Simulation summary

HgSe<sub>3</sub>Te<sub>4</sub>Zn<sub>6</sub> (R3m) | HISS | volume 26.8 Å³ per atom
Cd<sub>3</sub>SSe<sub>2</sub>TeZn (Amm2) | DFT (PBEsol) | volume 27.1 Å³ per atom
CuAgSn8 (C222) | HISS | volume 24.5 Å³ per atom
CaMgSb (I4/mmm) | PET-OMat-S (machine-learned potential) | volume 27.0 Å³ per atom
lead titanate (P2<sub>1</sub>/m), under biaxial strain of -1.5% in the (100) plane | r2SCAN-L | volume 15.1 Å³ per atom [experiment: unstrained PbTiO3 (P4mm): volume 12.66 Å³/atom (90 K, diffraction)]
AuInSn (F-43m) | DFT (PBEsol) | volume 24.0 Å³ per atom
Sc2HfN3 (Immm) | PET-OMAD-S (machine-learned potential) | volume 11.2 Å³ per atom
MgZnO2 (P4/nmm), -1.5% uniaxial strain along [100] | PET-OMAD-S (machine-learned potential) | volume 9.5 Å³ per atom
CaF2-type cobalt disilicide | PET-OMat-S (machine-learned potential) | volume 12.8 Å³ per atom [experiment: volume 12.87 Å³/atom (diffraction)]
AgBr<sub>4</sub>Li<sub>3</sub> (I-42m) | r2SCAN+SOC | volume 26.2 Å³ per atom
Ag<sub>10</sub>InSn (C2/m) | PET-OMat-S (machine-learned potential) | volume 18.7 Å³ per atom
AlGaO<sub>3</sub> (R3m) | PET-MAD-S 1.6+D3(BJ) (machine-learned potential) | volume 10.2 Å³ per atom